How well do first-principles methods describe Tl2Cu(SO4)2·6H2O (P21/c)?

Volume. Calculations give 10.9 Å³/atom with r2SCAN+U and 10.91 Å³/atom with DFT (r2SCAN). Experiment gives 11.10 Å³/atom (diffraction).